Within DFT (LDA), Hf3NbC4 (Pm-3m) is found to have a volume per atom of 12 Å³/atom. Sn2HfSiO6 (R3) (-3% biaxial strain in the (0001) plane) was studied in hybrid DFT (HSE06), where its theoretical minimum direct band gap equals 4.145 eV. cubic VRuIrGa (F-43m) was studied in DFT (PBEsol), where its elastic stiffness c12 equals 232.3 GPa, its elastic stiffness c44 equals 111.0 GPa, its largest atomic spin magnetic moment equals 0.916 μB, its Poisson's ratio from the Hill-averaged bulk and shear moduli equals 0.367, its longitudinal sound speed in the polycrystalline material equals 5.330 km/s and its transverse elastic wave velocity in the polycrystal equals 2.446 km/s. orthorhombic Mg2HfTiAg8 (Immm) was studied in DFT (PBEsol), where its theoretical band gap equals 0.0 eV. Within DD-RSH-CAM, rhombohedral Na2LaTlI6 (R3) (P = 2 GPa) is found to have a theoretical band gap of 4.4 eV. WC-type ZrSe was studied in DFT (PBEsol), where its frequency of the lowest Γ-point optical mode (negative values denote imaginary frequencies) equals 238.2 cm-1. tetragonal YRu2Ga2C (P4/mmm) was studied in DFT (r2SCAN), where its average DOS within approximately ±0.2 eV of the Fermi level equals 0.473 states/eV per atom. Within DFT (PBEsol), orthorhombic InGa3NP2As (Pmm2) (remark: without LO-TO splitting) is found to have a top zone-centre optical mode of 548 cm-1. tetragonal Mo2CuAl5 (P4/mmm) was studied in DFT (r2SCAN), where its volume per atom equals 14 Å³/atom. Within DFT (PBEsol), trigonal BaLaZnIn3 (P3m1) is found to have an average DOS within approximately ±0.4 eV of the Fermi level of 0.431 states/eV per atom, a GH of 27.90 GPa, a Young's modulus (Voigt–Reuss–Hill average) of 67.18 GPa, a Γ-point frequency of the computational cell's topmost phonon branch of 159.2 cm-1, a Poisson's ratio from the Hill-averaged bulk and shear moduli of 0.204 and a longitudinal sound speed in the polycrystalline material of 3.364 km/s. tetragonal Pb2CuO2F2 (I4/mmm) (cell parameters taken from Ba2CuO2F2) was studied in DFT (r2SCAN), where its average nearest-neighbor distance equals 2.284 Å and its average nearest-neighbor distance at the 9-coordinate Pb site equals 2.780 Å. Within r²SCAN+D3(BJ)-ATM, cubic spinel Zn2GeO4 is found to have a formation enthalpy of -1.7 eV per atom. cubic ZrTaAl4 (F-43m) was studied in DFT (PBEsol), where its average DOS within approximately ±0.2 eV of the Fermi level equals 0.437 states/eV per atom, its GH equals 94.50 GPa, its Young's modulus (Voigt–Reuss–Hill average) equals 230.4 GPa, its elastic stiffness c11 equals 276.5 GPa, its elastic stiffness c12 equals 66.90 GPa and its elastic stiffness c44 equals 88.21 GPa. orthorhombic Hf2ZrNb6Mo3 (Cmmm) was studied in BEEF-vdW, where its volume per atom equals 19 Å³/atom. Within TPSSh, tetragonal CuGaI4 (I-4) (cell parameters taken from CuAlI4) is found to have a theoretical band gap of 2.5 eV. orthorhombic AgAlO2 was studied in optPBE-vdW, where its volume per atom equals 13 Å³/atom. Experimentally, it has a volume of 12.73 Å³/atom (diffraction). cubic PdTl2F6 (Fm-3m) was studied in DFT (LDA), where its theoretical band gap equals 1.3 eV. Within DFT (PBEsol), trigonal CaMg5P4 (P-3m1) ((0001)-plane biaxial strain: +1.6%) (remark: without LO-TO splitting) is found to have a top zone-centre optical mode of 341 cm-1. rhombohedral K3TeO3F3 (R3) was studied in hybrid DFT (HSE06), where its theoretical minimum direct band gap equals 4.741 eV. Within DFT (r2SCAN), tetragonal MgMoAu2 (P4/mmm) is found to have an average DOS within approximately ±0.2 eV of the Fermi level of 0.486 states/eV per atom, a mean magnitude of the group velocity on the Fermi surface of 5.729 10⁵ m/s, a direction-averaged Drude plasma frequency of 6.016 eV, an ωp (basal plane) of 6.827 eV, a Drude ħω_p (c-axis component) of 3.921 eV and an orientation-averaged ρλ product of 10.02 10⁻¹⁶ Ω m². Within hybrid DFT (HSE06), trigonal InGaBP3 (P3m1) (-2% [0001] uniaxial strain) is found to have a theoretical band gap of 0.9 eV. Within DFT (r2SCAN), tetragonal Ir4Pd2In5Ga (I4/mmm) is found to have an average DOS within approximately ±0.4 eV of the Fermi level of 0.246 states/eV per atom, a Γ-point frequency of the computational cell's topmost phonon branch of 212.4 cm-1 and an enthalpy of mixing ΔH_mix from the P4/mmm end members Ir2PdGa3 and Ir2PdIn3 of 7.917 meV/atom. Within r²SCAN+D3(BJ), orthorhombic Y4SeS3Cl4 (Fmm2) (remark: doubtful) is found to have a hole effective mass mh* harmonically averaged over directions of 0.643 m_e. AuAgIn3Sn (Pmm2) was studied in PET-MAD-S 1.6 (machine-learned potential), where its volume per atom equals 24 Å³/atom.